Al2Se2Te (I41md) | TM | computed widest band gap in the vicinity of the Fermi level 2.632 eV | computed energy gap between occupied and unoccupied states 2.632 eV
MoO12Y6 (No. 148), Se atom occupying an O lattice site (next to 4 Y), 1-in-36 replacement | hybrid DFT (HSE06) (remark: doubtful: the cell isn't fully relaxed) | computed widest band gap in the vicinity of the Fermi level 2.705 eV | computed energy gap between occupied and unoccupied states 2.705 eV
Bi2MnSe4 (No. 141), neutral H interstitial defect, supercell size: 28 atoms | hybrid DFT (HSE06) | computed widest band gap in the vicinity of the Fermi level 1.108 eV | computed energy gap between occupied and unoccupied states 1.108 eV | net spin magnetization integrated over the cell 1 μB | largest local spin magnetic moment μ_spin 4.426 μB
BiCl6Li2Tl (No. 148), Mg atom occupying a Li lattice site, 1-in-6 replacement | hybrid DFT (HSE06) | computed widest band gap in the vicinity of the Fermi level 2.164 eV | computed energy gap between occupied and unoccupied states 1.908 eV | net spin magnetization integrated over the cell 1 μB | largest local spin magnetic moment μ_spin 0.404 μB
Al4As3Sb (I-42m), S substituting for As (site 1 of 2), 1 in 15 | hybrid DFT (HSE06) | computed widest band gap in the vicinity of the Fermi level 1.641 eV | computed energy gap between occupied and unoccupied states 0.000 eV
As2Ga2In5P5 (No. 44), Si atom occupying an As lattice site (next to 4 In), 1-in-4 replacement | hybrid DFT (HSE06) (remark: doubtful: the cell isn't fully relaxed) | computed widest band gap in the vicinity of the Fermi level 0.792 eV | computed energy gap between occupied and unoccupied states 0.000 eV
AsAuS4 (No. 2), Sb atom occupying a S lattice site (site 1 of 4), 1-in-24 replacement | r2SCAN+D3(BJ) | computed widest band gap in the vicinity of the Fermi level 0.778 eV | computed energy gap between occupied and unoccupied states 0.000 eV
skippenite (Bi2Se2Te), S atom occupying a Te lattice site, 1-in-7 replacement | r2SCAN+D3(BJ) | computed widest band gap in the vicinity of the Fermi level 0.960 eV | computed energy gap between occupied and unoccupied states 0.960 eV; vs measured: undoped Bi2Se2Te (alloy, R-3m): band gap = 0.25 eV (ARPES at 10-80 K)
FeRbSe2 (No. 15), Cl atom occupying a Se lattice site, 1-in-16 replacement | DFT (PBEsol) (remark: doubtful) | computed widest band gap in the vicinity of the Fermi level 0.355 eV
Bi2O2Se (No. 139), In atom occupying a Bi lattice site, x_In = 10% | DFT (PBEsol) | computed widest band gap in the vicinity of the Fermi level 0.692 eV | computed energy gap between occupied and unoccupied states 0.692 eV
MgO6Sn3Zn2 (No. 8) | HSE06+D3(BJ) | computed widest band gap in the vicinity of the Fermi level 2.873 eV | computed energy gap between occupied and unoccupied states 2.873 eV
2H-AgAlO2 | hybrid DFT (HSE06) | computed widest band gap in the vicinity of the Fermi level 2.863 eV | computed energy gap between occupied and unoccupied states 2.863 eV; vs measured: AgAlO2 (Pna21): optical gap = 2.8 eV (give or take 0.1, at an unstated temperature, by diffuse reflectance, on a powder)
Mg3MoN4 (No. 31), P atom occupying a N lattice site (site 3 of 3), 1-in-16 replacement | hybrid DFT (HSE06) | computed widest band gap in the vicinity of the Fermi level 3.215 eV | computed energy gap between occupied and unoccupied states 3.215 eV
Al3As2Ga3P4 (No. 115), In atom occupying a Ga lattice site (next to 4 As), 1-in-12 replacement | r2SCAN+rVV10 | computed widest band gap in the vicinity of the Fermi level 1.622 eV | computed energy gap between occupied and unoccupied states 1.622 eV
La3CuSnS7 (P63) | hybrid DFT (HSE06) | computed widest band gap in the vicinity of the Fermi level 2.875 eV | computed energy gap between occupied and unoccupied states 2.875 eV
sodalite-type Al6Ca4O13, Ni atom occupying an Al lattice site, 1-in-12 replacement | hybrid DFT (HSE06) | computed widest band gap in the vicinity of the Fermi level 3.872 eV | computed energy gap between occupied and unoccupied states 3.872 eV | net spin magnetization integrated over the cell 3 μB | largest local spin magnetic moment μ_spin 2.089 μB